We ran TM on vanadium at the Sn position (site 2 of 2) in Sn2NbHfS8 (space group #156) (site fraction 1/6) and found that its density of states within about 0.4 eV of the Fermi level is 0.235 states/eV per atom and its largest spin moment on one atom is 1.147 μB.

When a neutral Sc vacancy (next to 1 Co, 4 Pd, 6 Sc and 3 Zn) in ZnPd2CoSc4 (space group #166) (periodic cell with 32 atoms) is calculated with DFT-r2SCAN, the mean outward shift of the defect site's first shell of neighbours is -0.198 Å and the largest shift of a host atom is 1.042 Å.

When Co at the Cu position in β-CuCNS (space group #186) (site fraction 1/8) is calculated with DFT-PBEsol, the net spin moment of the cell is 2 μB and the largest spin moment on one atom is 1.430 μB.

We ran DFT-PBEsol on a neutral Al-on-Ga antisite in In3Ga2AlAs6 (space group Pmm2) (24-atom cell) and found that its computed widest gap near the Fermi level is 0.220 eV and its computed gap between filled and empty levels is 0.220 eV.

When SnTa2Hf (space group #11) is calculated with DFT-r2SCAN, the density of states within about 0.4 eV of the Fermi level is 0.692 states/eV per atom.

When Mo3Ti5 (space group #25) is calculated with PET-OMAD-S (machine-learned potential), the formation energy is -0.07 eV/atom.

When a neutral Mg antisite on the Si site in Mg2Si (space group #225) (periodic cell with 48 atoms) is calculated with WC, the computed gap between filled and empty levels is 0.000 eV.

We ran TM on a neutral P vacancy (site 1 of 4) in Ga5InP6 (space group #25) (periodic cell with 24 atoms) (remark: doubtful: the moment doesn't fit the electron count, so bands are partly filled on this k-mesh) and found that its net spin moment of the cell is 0.877 μB and its largest spin moment on one atom is 0.103 μB.

We ran DFT-r2SCAN on Cd substituting for Sb (site 2 of 3) in Ba2Rh3PdSb4 (space group C222) (1 in 12) and found that its density of states within about 0.4 eV of the Fermi level is 0.614 states/eV per atom.

We ran PET-OMat-S (machine-learned potential) on a neutral Zr vacancy in Zn3Ni2PtZr3 (space group #157) (27-atom simulation cell, with respect to the elemental phases) and found that its formation energy is 2.14 eV.

When PtW (space group #38) is calculated with BEEF-vdW, the density of states within about 0.4 eV of the Fermi level is 0.611 states/eV per atom.

We ran DFT-HSE06 on AgBa2LiP2(11-20) (space group #187) (d_slab = 8.9 Å) and found that its mean distance to the nearest neighbour is 2.698 Å, its distance between the film's outermost nuclei is 6.795 Å and its shortest distance between two atoms is 2.361 Å.

When Nb2Zr2C3 (space group #12) is calculated with DFT-r2SCAN, the bulk modulus is 206 GPa.

We ran DFT-r2SCAN on Se at the Sb position in B5P2AsSb2 (space group #5) (site fraction 1/8) and found that its lattice constant a is 10.84 Å, its lattice constant b is 4.845 Å, its lattice constant c is 7.654 Å, its mean distance from the doped site to its 4 nearest neighbours is 2.182 Å and its change in volume per atom is -1.028 %.

When a neutral Ti vacancy (14-fold site) in Pd4MnTi3 (space group #123) (periodic cell with 32 atoms) is calculated with DFT-PBEsol, the density of states within about 0.4 eV of the Fermi level is 0.782 states/eV per atom, the spin polarisation near the Fermi level is -17.04 %, the net spin moment of the cell is 1.963 μB and the largest spin moment on one atom is 0.850 μB.

We ran DFT-PBEsol on the (010) surface of Pt3Ni2Al (space group Cmmm) (17.4 Å film) and found that its mean distance to the nearest neighbour is 2.579 Å, its distance between the film's outermost nuclei is 15.42 Å and its shortest distance between two atoms is 2.553 Å.

When Pd3K2Te4(001) (space group #69) (d_slab = 13.5 Å) is calculated with DFT-HSE06, the mean distance to the nearest neighbour is 2.877 Å, the distance between the film's outermost nuclei is 10.69 Å and the shortest distance between two atoms is 2.614 Å.

We ran DFT-HSE06 on ZnCd3S3Te(11-20) (space group #160) (d_slab = 8.3 Å) and found that its ionization energy is 6.72 eV.

When a neutral In vacancy (site 1 of 2) in SnIn2Ni6Sb (space group #25) (30-atom simulation cell, with respect to the elemental phases) is calculated with DFT (LDA) (remark: doubtful: it includes the strain energy of another functional's geometry), the formation energy is 3.33 eV.

When InSiO3 (space group #162) is calculated with mBEEF, the mean electron effective mass is 0.37 m_e.

When a (001)-oriented slab of In4Ni4Ca3 (thickness: approx. 8 Å, indexing: ordered cell, substitution: Tl for outermost In) is calculated with DFT (LDA), the work function is 4.03 eV.

When a neutral S vacancy (next to 2 Mo and 1 V) in TaMo2VS8 (space group #25) (24-atom simulation cell, with respect to the elemental phases) is calculated with PET-OMat-S (machine-learned potential) (remark: doubtful: it includes the strain energy of another functional's geometry), the formation energy is 2.76 eV.

When a neutral Al vacancy (next to 10 Al and 2 Cr) in CrAl7 (space group Fm-3m) (32-atom cell) is calculated with PBEsol+SOC, the density of states within about 0.4 eV of the Fermi level is 0.494 states/eV per atom, the largest spin moment on one atom is 2.782 μB and the largest orbital moment on one atom, in size is 0.013 μB.

When CsHIF7(010) (space group #2) (d_slab = 15.5 Å) is calculated with DFT-HSE06, the computed smallest direct gap is 6.540 eV.

When a (110)-oriented slab of Rh8W (thickness ≈ 11 Å, indexed as {100} in the underlying cubic cell, Pt substituted for the outermost Rh) is calculated with DFT-HSE06, the computed band gap is 0.00 eV.

We ran DFT-HSE06 on Na at the Li position in RhLi2K2O4 (space group #12) (25% Na doping) (remark: doubtful) and found that its computed widest gap near the Fermi level is 1.647 eV.

We ran DFT-HSE06 on a neutral Cu-on-Pt antisite in RuPt2CuAl2 (space group P-4m2) (24-atom cell, from the pure elements) (remark: doubtful: it includes the strain energy of another functional's geometry) and found that its formation energy is 1.72 eV.

We ran N12 on AuSi7C8 (space group #8) (dopants on nearby sites) and found that its interaction energy of the pair (negative for attraction) is -1.434 eV.

We ran DFT-HSE06 on Si at the As position in wurtzite InAs (space group #186) (12.5% Si doping) and found that its computed widest gap near the Fermi level is 0.294 eV and its computed gap between filled and empty levels is 0.000 eV. In the lab, InAs (wurtzite, P63mc) shows a band gap of 0.44 eV (nanostructure, 300 K, polarized photocurrent spectroscopy).

When Ga5Co8Fe3 (space group #166) is calculated with DFT-r2SCAN, the density of states within about 0.4 eV of the Fermi level is 0.478 states/eV per atom, the spin polarisation near the Fermi level is -13.79 % and the largest spin moment on one atom is 2.995 μB.

When MoTiW2Te8 (space group #187) is calculated with r2SCAN+rVV10, the lattice constant a is 3.585 Å and the lattice constant c is 28.24 Å.

We ran DFT-r2SCAN on GaTi3O6 (space group #146) (remark: doubtful: two programs disagree under PBEsol) and found that its net magnetic moment is 0.30 μB/atom.